Simulation summary

SevenNet-l3i5 (machine-learned potential) run on MnFePtNi9 [P4mm, tetragonal], (001) plane strained biaxially by -1.2% finished: cell volume per atom = 11 Å³ per atom
hybrid DFT (HSE06) run on AgGaTe2 [I-42d] finished: calculated minimum direct energy gap = 1.188 eV, orientationally averaged effective hole mass (harmonic average) = 0.211 m₀ [lab value: band gap = 1.32 eV (chalcopyrite, 298 K, direct)]
MACE-MPA-0 (machine-learned potential) run on Mn3Co13 [Cmm2, orthorhombic] (remark: without LO-TO splitting) finished: maximum zone-center phonon frequency (no LO-TO splitting) = 222 cm^-1
DFT (PBEsol) run on Ca2CdCuO4 [Cmmm] finished: R(589 nm) = 20.99 %, RI at 589 nm = 1.883, RI at 193 nm = 1.973, imaginary refractive index (193 nm) = 0.962
r2SCAN+D3(BJ) run on C5H4N2O2 [P2_1/m, monoclinic], P = 1 GPa finished: distance from oxygen to the furthest atom in its first coordination sphere = 1.221 Å, volume change = -5.396 %
DFT (r2SCAN) run on MnNi5 [P-62m, hexagonal] finished: density of states N(E) averaged over approximately EF ± 0.2 eV = 0.956 states/eV per atom, spin polarization near the Fermi level = -68.91 %, polycrystalline shear modulus in the Voigt-Reuss-Hill approximation = 79.28 GPa, VRH Young's modulus = 209.1 GPa, elastic modulus C11 = 299.5 GPa, elastic modulus C12 = 154.5 GPa
PBEsol+DMFT run on Ni3O2 [Cmcm, orthorhombic] finished: maximum long-time d-shell magnetic moment in the paramagnetic phase = 1.379 μ_B, largest instantaneous d-shell moment m_inst = 1.562 μ_B
DFT (PBEsol) run on Pb3GeS2SeTe [I4mm, tetragonal] finished: formation enthalpy = -0.4 eV per atom
r2SCAN+D3(BJ) run on C10Br22 [P-1, triclinic], (100) plane strained biaxially by -0.8% finished: lattice parameter a = 6.555 Å, cell length b = 6.617 Å, c = 19.72 Å, theoretical density = 3.933 g cm⁻³, average nearest-neighbor distance = 1.798 Å, d_min(C–first shell) = 1.339 Å
PET-OMAD-S (machine-learned potential) run on Ga2In2B2AsSb5 [Pmm2, orthorhombic] finished: cell volume per atom = 25 Å³ per atom
PET-MAD-S 1.6 (machine-learned potential) run on CsCl-type IrGa [Pm-3m] finished: cell volume per atom = 14 Å³ per atom [lab value: volume = 13.55 Å³/atom (diffraction)]
MACE-MPA-0 (machine-learned potential) run on Mg7S5SeTe [R3m, rhombohedral] finished: polycrystalline shear modulus in the Voigt-Reuss-Hill approximation = 40.51 GPa, VRH Young's modulus = 100.9 GPa, elastic modulus C11 = 117.5 GPa, elastic modulus C12 = 40.47 GPa, elastic modulus C13 = 38.13 GPa, elastic modulus C33 = 127.5 GPa
DFT (r2SCAN) run on Cs4MgCdSn2 [Cm, monoclinic] finished: theoretical density = 3.978 g cm⁻³, average nearest-neighbor distance = 3.420 Å, lattice parameter a = 16.52 Å, cell length b = 12.12 Å, c = 11.37 Å, β (conventional cell) = 94.73 deg
DFT (PBEsol) run on Lu2TaNbO8 [P2, monoclinic] finished: average nearest-neighbor distance at the 8-coordinate Lu site = 2.317 Å
DFT (LDA) run on Nb4MoGe3 [I4/mcm] finished: density of states N(E) averaged over approximately EF ± 0.4 eV = 0.599 states/eV per atom
DFT (r2SCAN) run on TaRh3Co3Al [Amm2, orthorhombic] finished: density of states N(E) averaged over approximately EF ± 0.2 eV = 0.804 states/eV per atom
DFT (PBEsol) run on InSiO3 [P-31m, trigonal], -1% [1-100] uniaxial strain finished: orientationally averaged effective hole mass (harmonic average) = 0.967 m₀, strain energy per atom = 0.840 meV per atom, uniaxial stress σ (positive in tension) = -1.843 GPa
DFT (r2SCAN) run on Hg3Zn2S5 [R3m, rhombohedral] finished: formation enthalpy = -0.5 eV per atom
r2SCAN+D3(BJ) run on C10H4Br2N4S4 [P21/c] finished: orientationally averaged effective hole mass (harmonic average) = 1.143 m₀
PET-OMat-S (machine-learned potential) run on LuCu5 [P6/mmm, hexagonal] finished: minimum optical phonon frequency ω_min at the Γ point (imaginary modes negative) = 36.84 cm^-1
r2SCAN+SOC run on BaSrZn2 [R3m] finished: density of states N(E) averaged over approximately EF ± 0.2 eV = 0.891 states/eV per atom, mean Fermi speed = 2.839 10⁵ m/s
LDA+U run on Cs5CoSeO2 [P4/mmm] finished: magnetization M = 0.2 Bohr magnetons per atom
SOGGA11 run on Hg5Se4Te [R3m, rhombohedral], (0001) plane strained biaxially by +3% finished: strain energy per atom = 10.75 meV per atom, mean biaxial stress (tension positive) = 1.723 GPa
hybrid DFT (HSE06) run on Ag3CuS2 [I4_1/a, tetragonal], (001) plane strained biaxially by +0.8% finished: calculated VBM–CBM gap = 2.0 eV [lab value: unstrained Ag3CuS2 (jalpaite, I41/amd): band gap = 1.05 eV (298 K, direct)]